crystal	space group	functional	remark	formation energy [eV per atom]	measured
tetragonal Ca2MgSi2O7	P-421m, #113	r²SCAN	-	-3.2	formation enthalpy -926.2 kcal/mol (akermanite, 298 K)
titanite-type CaSi2O5	C2/c	r²SCAN+D3	-	-3.2	CaSi2O5 (P-1): formation enthalpy -2483 kJ/mol (by high-temperature oxide melt calorimetry)
orthorhombic CrC6O6	Pnma, #62	r²SCAN+rVV10	-	-0.8	-
cubic EuOs4Sb12	Im-3, #204	revPBE+D3	-	-0.2	-
K2Ce(PO4)2	I41/amd	PBEsol	-	-2.6	-
cubic UO2	Fm-3m, #225	r²SCAN+U	-	-3.7	formation enthalpy -1085 kJ/mol (298 K)
tetragonal Na3WO4Cl	P4/nmm, #129	revPBE+D3	D3 may have made this false	-2.1	-
wolframite-type MgWO4	-	r²SCAN	-	-2.7	formation enthalpy -345.2 kcal/mol (298 K)
tetragonal Cs2Hg6S7	P42nm, #102	revPBE	-	-0.3	-
orthorhombic IrS2	Pnma, #62	HSEsol	-	-0.6	formation enthalpy -138 kJ/mol, or -0.4768 eV/atom
B2 ScIr	Pm-3m, #221	r²SCAN	-	-1.1	formation enthalpy -180 kJ/mol (give or take 0.031, by direct synthesis calorimetry)
cubic NdN	Fm-3m, #225	B3LYP	-	-1.5	formation enthalpy -73 kcal/mol (NaCl type)
KBaB5O9	P21/c	r²SCAN+D3	-	-2.8	-
kesterite-type Cu2ZnGeS4	-	MS2	-	-0.4	-
V5Ge3	I4/mcm	PBEsol	-	-0.4	formation enthalpy -331.8 kJ/mol (tetragonal, 298 K)
α-Fe2O3	R-3c, #167	BLYP	-	-1.4	formation enthalpy -196.8 kcal/mol (hematite, 298 K)
GdSi	Pnma	revPBE	-	-0.8	-
AuCu3-type LuPd3	-	LDA	-	-0.9	-
PtHg	P4/mmm	BEEF-vdW	-	0.2	-
rutile ZnF2	-	PBE	-	-2.3	formation enthalpy -764 kJ/mol (298 K)
β-K3AlF6	I4/m	r²SCAN0	-	-3.5	K3AlF6 (tetragonal, I41/a): formation enthalpy -3.4475 eV/atom (298 K)
zinc-blende AlAs	F-43m	r²SCAN0	-	-0.7	formation enthalpy -116.32 kJ/mol (298.15 K)
orthorhombic Ni3(BO3)2	Pnnm, #58	PBE+D3	D3 may have made this false	-1.4	-
rock-salt RbF	Fm-3m, #225	PET-OMATPES (a learned potential that was trained on r²SCAN), at its own relaxed structure and not DFT's	-	-2.9	formation enthalpy -553.1 kJ/mol (298 K)